Calculated properties

## Pt [Fm3̄m, No. 225]
PBE results
atomic volume: 15.6 Å³/atom
experiment: volume 15.08 Å³/atom (diffraction)

## Fe1 La2 O6 Sr1 [R3̄, No. 148]
PET-OMat-S (machine-learned potential) results
atomic volume: 14.9 Å³/atom

## Mg1 Se3 Ti1 [P4mm, No. 99]
SevenNet-l3i5+D3(BJ) (machine-learned potential) results
atomic volume: 27.4 Å³/atom

## Cd3 O8 Pb5 [Imm2, No. 44]
SevenNet-0 (machine-learned potential) results
remark: doubtful: it relaxed to a cell whose proportions differ from the given one's by over 8%
atomic volume: 22.6 Å³/atom

## rock-salt PbSe
PBEsol results
atomic volume: 28.3 Å³/atom
experiment: volume 28.71 Å³/atom (diffraction)

## Hf2 N5 Ti3 [C2/m, No. 12], biaxially strained by +1% in the (001) plane
PBEsol results
atomic volume: 10.4 Å³/atom

## As1 Ga4 P1 Sb2 [Pm, No. 6], uniaxial strain ε = +2.4% along [100]
PBE+D3 results
atomic volume: 26.1 Å³/atom

## SnSiO4 [F-43m]
PBE+U results
atomic volume: 22.8 Å³/atom